crystal & symmetry & theory & result & measured \\
\hline
UIrGe & Pnma, no. 62 & DFT (r2SCAN) & second-order elastic constant C44 55.6 GPa; second-order elastic constant C55 56.9 GPa; second-order elastic constant C66 51.9 GPa & - \\
K2NaLiO2 & Ibam, no. 72 & DFT (r2SCAN) & Bader partial charge averaged over K sites 0.76 e; Bader partial charge averaged over Na sites 0.82 e; Bader partial charge averaged over Li sites 0.88 e; Bader partial charge averaged over O sites -1.61 e & - \\
TiPd4Al5 & P4/mmm, no. 123 & DFT (r2SCAN) & Ti 3d PDOS at EF (states/eV/Ti atom) 1.05; Pd 4d PDOS at EF (states/eV/Pd atom) 0.18; Al 3p PDOS at EF (states/eV/Al atom) 0.24 & - \\
BaInAmO4 & P21/c, no. 14 & DFT (r2SCAN) & In–O nearest-neighbor distance 2.11 Å; Am–O nearest-neighbor distance 2.24 Å; Ba–O nearest-neighbor distance 2.66 Å & - \\
CuMg6ZnO8 & P4/mmm & r²SCAN+U & cell volume per atom 9.4 Å3/atom & - \\
YHCl2 & P63/mmc, no. 194 & r²SCAN+rVV10 & electric field gradient Vzz at Y 6.19 ×10²¹ V/m²; ηQ(Y) 0.00; electric field gradient Vzz at H -0.56 ×10²¹ V/m²; ηQ(H) 0.00; magnitude of e²qQ/h at the H site 0.039 MHz; highest ν_NQR(H) 0.029 MHz & - \\
CaRu3B2 & P6/mmm, no. 191 & DFT (r2SCAN) & theoretical band gap 0.00 eV & - \\
InWOF2 & P4/mmm, no. 123 & r²SCAN+U & magnitude of the spin contribution to the tungsten magnetic moment in the presence of SOC 1.38 μ_B & - \\
Rb2Cd2Be3F12 & P213, no. 198 & r²SCAN + spin-orbit coupling & valence-band spin splitting 2 meV; conduction-band spin splitting 0.00 meV & - \\
Rb4U3NpO12 & Im-3m & r²SCAN+U & cell volume per atom 16.2 Å3/atom & - \\
Ti4PdAu & P4/mmm, no. 123 & DFT (r2SCAN) & Ti 3d PDOS per atom integrated over occupied states 2.9; Ti 3d-band center vs. EF (occupied states) -1.50 eV; Pd 4d PDOS per atom integrated over occupied states 9.2; Pd 4d-band center vs. EF (occupied states) -4.11 eV; Au 5d PDOS per atom integrated over occupied states 9.6; Au 5d-band center vs. EF (occupied states) -5.37 eV & - \\
K2Na3GaBr6 & C2/m, no. 12 & r²SCAN+rVV10 & hole effective mass at 21° from the c axis 1.0 m_0; effective mass of holes at an angle of 9° to [101] 2.0 m_0; b-axis hole effective mass 2.7 m_0 & - \\
C16H16N2O2 & P-1, no. 2 & r²SCAN+rVV10 & theoretical minimum direct band gap 2.35 eV & - \\
Ni3Si2 & Fdd2, no. 43 & DFT (r2SCAN) & volume-normalized absorption cross section of a small nanosphere in water (400–700 nm) 15 μm²/μm³; volume-normalized absorption cross section of a small nanosphere in water (700–1350 nm) 4.4 μm²/μm³ & - \\
RbVOF3 & Pbam, no. 55 & r²SCAN+U & modulus of rigidity 18.6 GPa; elastic modulus 47.5 GPa; transverse contraction ratio 0.28; ρ_calc 3.61 g/cm³; bulk modulus 31.5 GPa; universal anisotropy factor AU 2.0 & - \\
Mg4Au5In & P4/mmm & DFT (r2SCAN) & interband ε2 at 0.5 eV 120; interband ε2 at 0.75 eV 53; interband ε2 at 1 eV 34; interband ε2 at 1.25 eV 35; interband ε2 at 1.5 eV 35; interband ε2 at 2 eV 13 & - \\
Zn11In3 & Immm, no. 71 & DFT (r2SCAN) & interband ε2 at 0.5 eV 214; interband ε2 at 0.75 eV 115; interband ε2 at 1 eV 69; interband ε2 at 1.25 eV 38; interband ε2 at 1.5 eV 25; interband ε2 at 2 eV 14 & - \\
Hf4C2SbS & P-6m2, no. 187 & DFT (r2SCAN) & Hf–C nearest-neighbor distance 2.29 Å; Hf–S nearest-neighbor distance 2.66 Å; Hf–Sb nearest-neighbor distance 2.97 Å & - \\
4H-ZnSe & P63mc, no. 186 & hybrid DFT (HSE06) & theoretical minimum direct band gap 2.44 eV; theoretical band-gap energy (incl. SOC) 2.30 eV; theoretical Eg^dir (with SOC) 2.30 eV & ZnSe (F-43m): band gap 2.82 eV, band gap 2.6 eV (300 K) \\
InNb3S6 & P63/mcm, no. 193 & DFT (r2SCAN) & In 5s PDOS per atom integrated over occupied states 1.1; In 5s-band center vs. EF (occupied states) -5.73 eV; In 5p PDOS per atom integrated over occupied states 1.4; Nb 4d PDOS per atom integrated over occupied states 4.2; S 3p PDOS per atom integrated over occupied states 4.4; S 3p-band center vs. EF (occupied states) -3.89 eV & - \\
La12YAl3 & P4/mmm, no. 123 & DFT (r2SCAN) & resistivity–mean free path product along the worst axis 23.7 ×10⁻¹⁶ Ω m² & - \\
AuTi4N3 & P63/mmc & DFT (r2SCAN) & DOS at EF with SOC 0.33 per eV per atom & - \\
Ag14Mn2Se9 & P-3, no. 147 & DFT (r2SCAN) & Mn–Se nearest-neighbor distance 2.54 Å; Ag–Se nearest-neighbor distance 2.66 Å & - \\
CoAuAl2 & P4/mmm, no. 123 & DFT (r2SCAN) & resistivity–mean free path product along the worst axis 35.3 ×10⁻¹⁶ Ω m² & - \\